Within GGA-PBE, HfTa2Mo2C5 (C2/m) is found to have a unit cell dimension a of 10.55 Å, a lattice constant b of 3.141 Å, a c of 7.739 Å, a mass density of 11.79 g/cm^3, a ⟨dNN⟩ of 2.178 Å and a β angle of the conventional unit cell of 119.6 deg.
Within LAK, C2 Si1 Zr1 (P3m1) (remark: doubtful: it includes the strain energy of another functional's geometry) is found to have a ΔEf of -0.11 eV/atom.
Within GGA-PBE, the Ru-Ni-Cu compound RuNiCu (Fmm2) is found to have a V/N of 12.6 Å3/atom.
Sc2YN3 (C2/m) was studied in PET-OMAD-S (machine-learned potential), where its GH equals 141.7 GPa, its Hill-averaged Young's modulus equals 339.7 GPa, its polycrystalline Poisson's ratio ν (Hill average) equals 0.198, its aggregate compressional wave velocity VP equals 8.667 km/s, its speed of sound (shear waves, polycrystal) equals 5.316 km/s and its Debye characteristic temperature from elastic data equals 759.2 K.
Within GGA-PBEsol, the tantalum tungsten molybdenum carbide TaWMo2C4 (P-6m2) is found to have a density of states within about 0.2 eV of the Fermi energy of 0.304 states/eV per atom.
Within GGA-PBE, Sn (R-3m) is found to have a V/N of 29.3 Å3/atom. When Sn (I41/amd) is measured, the volume is 27.05 Å³/atom (diffraction).
the scandium cobalt silicide ScCoSi (Pnma) (uniaxial strain ε = -2.25% along [100]) was studied in GGA-PBEsol, where its maximum first-shell Sc–neighbour separation r_max equals 3.317 Å and its average strain perpendicular to the loading direction equals 0.683 %.
A two-dimensional crystal of Se1 Te1 Zn2 (at the lattice parameters of Sn2SeTe) was studied in GGA-PBEsol (remark: doubtful: a control may not isolate what it is meant to, or may not be quite as described), where its ⟨dNN⟩ equals 2.526 Å, its distance between the outermost atomic planes equals 3.254 Å and its ⟨d⟩ from the Zn site to its 5 NNs equals 2.639 Å.
Within MACE-MPA-0 (machine-learned potential), the indium gallium aluminum nitride In5GaAlN7 (R3m) (-2.4% isotropic strain within the (0001) plane) is found to have a V/N of 14.2 Å3/atom.
Within PET-MAD-S 1.6 (machine-learned potential), the zirconium platinum silicide ZrPtSi4 (Amm2) (at p = 3 GPa) (remark: doubtful: it relaxed to a cell whose proportions differ from the given one's by over 8%) is found to have a V/N of 15.0 Å3/atom.
Cr3Si-type Ti3Pt was studied in r²SCAN, where its ΔEf equals -0.70 eV/atom.
Within PET-OMat-S (machine-learned potential), In4GaP5 (Imm2) is found to have a V/N of 25.2 Å3/atom.